DFT results

According to r2SCAN, CeGa₃ (space group P6₃/mmc, no. 194) has an average volume per atom of 20.4 Å3/atom.

According to optB86b-vdW, Sb₂Te₂S (space group R3̄m, no. 166) has a magnetic moment of 0.00 μB per atom.

According to r2SCAN+rVV10, Au₇Zn (space group C2/m, no. 12) has an incompressibility of 162 GPa.

According to r2SCAN+rVV10, the (310) surface of CaCr₄C₄ (space group I4/m, no. 87) has a workfunction of 4.11 eV.

According to r2SCAN, a neutral O vacancy in Sr₂La₂O₅ (space group Cmce, no. 64) (O-rich) has an E_form of 6.55 eV.

At the r2SCAN+rVV10 level, Ag₃SiSe₄ (space group I4̄2m, no. 121) shows an incompressibility of 59 GPa.

According to r2SCAN, the (201) surface of Mg₂AlO₂(BO₃) (space group Pbam, no. 55) (remark: may be polar) has a specific surface energy of 1.34 J/m^2.

At the r2SCAN+rVV10 level, HgGeTe (space group P3m1, no. 156) shows an average volume per atom of 27.0 Å3/atom.

According to the study of doping limits (r2SCAN+rVV10, against HSE06's band edges), AgMgGaTe₃ (space group Cm, no. 8) has a CBM energy minus n-type Fermi-level pinning energy of 0.33 eV and a p-type pinning level E_pin − E_VBM of 0.02 eV.

According to r2SCAN+rVV10, Ge2AsTe6 (space group C2/c) has a magnetic moment of 0.00 μB per atom.

According to r2SCAN, VW₂₃Rh₄₈ (space group Pm, no. 6) has a magnetic moment of 0.00 μB per atom.

At the r2SCAN level, the (112̄1) surface of LaNi₃Cu₂ (space group P6/mmm, no. 191) (no spin) shows a specific surface energy of 1.65 J/m^2.

At the r2SCAN level, an interstitial S atom in Sc₃InN₂ (space group P6₃/mmc, no. 194) shows a change in total magnetic moment of the cell on adding one S atom of 0.00 μ_B.

At the r2SCAN level, kotoite-type Mg₃(BO₃)₂ shows a surface oxygen vacancy formation energy of 6.55 eV.

At the r2SCAN level, Ba3Al5 (space group P63/mmc) shows a shear modulus G of 23 GPa and an elastic modulus of 57 GPa.

According to r2SCAN+D4, rhombohedral Sb2Te3 (space group R-3m) has a vacuum-level shift from one side of a freestanding layer to the other of 0.00 eV.

Experimentally, MgZn3O4 (alloy, P63mc) has a band gap of 3.83 eV (film, optical absorption). At the HSE06 level, MgZn₃O₄ (space group Pmn2₁, no. 31) shows a calculated E_g of 3.19 eV.

According to r2SCAN, Li2MgZn (space group F-43m) has an E_form of -0.12 eV per atom.

At the HSE06 level, BiIrS (space group P2₁3, no. 198) shows a calculated smallest direct gap of 1.77 eV and a calculated band gap with SOC of 1.23 eV.

According to r2SCAN, VCoPt2 (space group P4/mmm) has a shear modulus G of 127 GPa and an elastic modulus of 318 GPa.

According to a hydrogen-like model (on r2SCAN's band mass), interstitial Na in K2Zn2O3 (space group P21/c) (remark: a hydrogen-like estimate) has a depth of the donor charge transition level from the CBM of 0.04 eV and an energy separation between the deepest defect level and the nearest band edge of 0.04 eV.

According to r2SCAN, In2TiO5 (space group Pnma) has a calculated smallest direct gap of 2.78 eV.

At the r2SCAN+rVV10 level, KLa2Te3 (space group P-3m1) shows an average volume per atom of 36.6 Å3/atom.

At the r2SCAN level, a neutral Sb vacancy in PdInSb (space group P4₂/mmc, no. 131) shows a total magnetic moment difference (cell with one vacancy minus perfect cell) of 0.00 μ_B.